compound, space group, system, expt., theory, remark, result
Fm-3m BaF2(111) on F-43m ZnS(110), -, -, -, r²SCAN+rVV10 with HSE06 band edges, -, valence offset (film less substrate) -3.65 eV; conduction offset (film less substrate) 1.78 eV
Sr/Ge(111) Schottky contact, -, -, -, r2SCAN meta-GGA, -, interface energy -2.24 J/m²
orthorhombic Ti3P, Cmcm, (112) face, -, GGA-PBEsol, -, surface energy 2.3 J/m²
zinc-blende AlSb(110) on an orthorhombic SnS(100) substrate, -, -, -, r²SCAN+rVV10 with HSE06 band edges, -, valence offset (film less substrate) 0.933 eV; conduction offset (film less substrate) 1.26 eV
D023 HfAl3, -, -, -, revTPSS, -, volume 17 Å³ per atom
Zr3Ru, P4/mmm, (110) surface, -, r2SCAN meta-GGA, -, work function 3.9 eV
Pt3Ge2, Cmcm, -, Pt3Ge2 (Pnma): volume = 15.83 Å³/atom (diffraction), r2SCAN meta-GGA, -, volume 16 Å³ per atom
WC-type MoP(10-11) deposited on cubic SrS(100), -, -, -, r²SCAN+rVV10, this method failed a lab check: work of separation, work of separation 1.45 J/m²